hexagonal Ni5Cu (P-6m2) was studied in HISS, where its net magnetic moment equals 0.71 μB/atom.
tetragonal Ba2UCuO6 (I4/mmm) was studied in PBEsol, where its lattice constant a equals 5.726 Å, its lattice constant c equals 8.869 Å, its density equals 7.678 g/cm³ and its mean distance to the nearest neighbour equals 2.161 Å. Experiment gives it a = 5.785, c = 8.842 Å.
Within HSE06, orthorhombic IrCoRhAl4 (Amm2) ((001)-plane biaxial strain: +1%) is found to have a volume of 14.2 Å³/atom.
tetragonal CI4 (I-42m) was studied in evGW@r2SCAN, where its calculated smallest direct gap equals 3.811 eV and its median energy of the optical transitions equals 9.649 eV.
orthorhombic Sc5BiSe4 (Immm) was studied in PET-OMat-S (machine-learned potential), where its volume equals 22.0 Å³/atom.
Within revTPSS, monoclinic Cd4AsSe2I (C2) (remark: doubtful: it includes the strain energy of another functional's geometry) is found to have an energy relative to the I-42m order of -3.905 meV/atom.
Within MACE-MPA-0 (machine-learned potential), cubic MgCr5S8 (F-43m) (remark: without LO-TO splitting) is found to have a highest zone-center phonon frequency of 353 cm-1.
Within r2SCAN+D3(BJ), monoclinic Nb2Re2S7Te (Pm) (+1% [010] uniaxial strain) is found to have a volume of 19.4 Å³/atom.
Within TM, trigonal HfTi2Te6 (P-31m) ((0001)-plane biaxial strain: -2.4%) (remark: doubtful: the average over energy may be far from the value at the Fermi level itself, and can even change the other way) is found to have a density of states within about 0.2 eV of the Fermi level of 0.455 states/eV per atom.
Mo2Pd2GeSi (Pmc21) was studied in PBEsol, where its lowest optical phonon at the zone centre (negative if imaginary) equals 81.15 cm⁻¹.
Within SevenNet-0 (machine-learned potential), tetragonal NbRu2Ni (P4/mmm) (remark: without LO-TO splitting) is found to have a highest zone-center phonon frequency of 214 cm-1.
Within HSE06, cubic Cs2KYBr6 (Fm-3m) ((001)-plane biaxial strain: +3.6%) is found to have a density of 3.267 g/cm³, a mean distance to the nearest neighbour of 3.119 Å, a shortest distance from K to its first shell of neighbours of 3.114 Å, a longest distance from K to its first shell of neighbours of 3.329 Å and a strain normal to the (001) plane of -0.881 %.